BiIn4 (010) surface (space group No. 12), 7.0 Å thick film by r²SCAN => DOS near EF (about ±0.2 eV) 0.425 states/eV per atom
FeNiPt2 (100) surface (space group No. 119), 7.4 Å thick film by r²SCAN => work function Φ 4.9 eV
Ti2N2S (space group Cmc21) by r2SCAN+D3(BJ) (remark: doubtful) => mh* (harmonic average over directions) 1.465 m_0
AgAl2CuSe4 (space group No. 121) by r²SCAN => unit-cell edge length a 5.595 Å, lattice parameter c 11.77 Å, mass per unit volume 4.878 g/cm^3, nearest-neighbor distance averaged over all atoms 2.444 Å, shortest interatomic distance d_min 2.420 Å
Ge7Nb10 (space group No. 162), neutral Ge monovacancy (6-fold site), 34-atom supercell, Ge-rich conditions by GGA-PBEsol => formation energy E_f 1.6 eV
LaSi2SrZn2 (11-20) surface (space group No. 164), 4.2 Å thick film by TASK => DOS near EF (about ±0.2 eV) 0.771 states/eV per atom
LaN2 (space group C2/c) by r²SCAN => DOS near EF (about ±0.2 eV) 0.516 states/eV per atom
SnMoSe3Te (space group Pm) by r2SCAN+rVV10 => ΔHf -0.2 eV/atom
CoO3Rb2 (110) surface (space group No. 64), 7.8 Å thick film by GGA-PBEsol (remark: not the ground state) => surface energy per unit area 0.3 J m⁻²
CoNi2Sn4 (space group C2/m) by r2SCAN+rVV10 => DOS near EF (about ±0.2 eV) 0.521 states/eV per atom
As3CdCsZn3 (space group No. 25), neutral Zn self-interstitial, 32-atom simulation cell by r2SCAN+rVV10 (remark: doubtful) => total magnetization of the cell 0.294 μ_B, highest spin moment of any atom 0.070 μ_B
Fe8Mn3Si5 (space group No. 221), neutral antisite Si on the Fe sublattice, 32-atom simulation cell by r²SCAN (remark: doubtful) => average outward movement of the atoms coordinating the defect site 0.012 Å, maximum host-atom displacement Δr_max 0.178 Å
6H-SiC (space group P63mc), Mo substituting for Si (site 1 of 3), 4.17% Mo by r2SCAN+rVV10 => computed maximum gap around the Fermi energy 0.861 eV, computed energy gap between occupied and unoccupied states 0.248 eV; vs observed: undoped SiC (6H, P63mc): band gap 3.02 eV (298 K)
Al3AsGa3N2P3 (space group No. 8) by r²SCAN => mean atomic volume 17 Å^3/atom
PbSe3 (space group No. 62), P at the Se position (2-fold site), substitution level 1/24 by r²SCAN => unit-cell edge length a 8.693 Å, b-axis length 7.563 Å, lattice parameter c 7.169 Å, mean dopant-site bond length (CN = 2) 2.251 Å, relative variation of the volume per atom -1.250 %
Hf2Se10TiZr2 (space group No. 8), atomically thin sheet, 2-layer slab by rVV10 => valence band maximum below the vacuum level 5.6 eV
Ba3SiO (space group Imma) by r²SCAN => computed maximum gap around the Fermi energy 0.226 eV, computed energy gap between occupied and unoccupied states 0.226 eV; vs observed: Ba3SiO (orthorhombic inverse perovskite, Pnma): band gap 0.62 eV (ceramic, 300 K, diffuse reflectance)
Nb2NiPt (space group No. 139), neutral antisite Nb on the Ni sublattice, 36-atom simulation cell by r²SCAN => DOS near EF (about ±0.4 eV) 0.736 states/eV per atom
PoY (10-10) surface (space group No. 225), 3.8 Å thick film by GGA-PBEsol => work function Φ 3.8 eV
Fe3Co2Ni3 (space group P4mm) by r²SCAN => DOS near EF (about ±0.2 eV) 0.658 states/eV per atom, spin polarization near EF -57.33 %, C11 388.2 GPa, C12 71.28 GPa, C13 146.2 GPa, C33 302.1 GPa
Pb7S5Se2 (space group No. 139), neutral antisite S on the Se sublattice, 28-atom simulation cell by HSE06 => computed maximum gap around the Fermi energy 0.860 eV, computed energy gap between occupied and unoccupied states 0.860 eV
Sr3Rh8B6 (space group Fmmm), neutral Rh vacancy (site 2 of 3), 34-atom cell, from the pure elements by r²SCAN => formation energy E_f 2.9 eV
Ga6InP7 (space group No. 160), Al at the Ga position (site 1 of 6), substitution level 1/18 by GGA-PBEsol (remark: doubtful: it relaxed to a cell whose proportions differ from the given one's by over 8%) => substitutional energy -0.3 eV
Cs2PdSeTe (space group No. 44) by N12 => computed maximum gap around the Fermi energy 0.814 eV, computed energy gap between occupied and unoccupied states 0.814 eV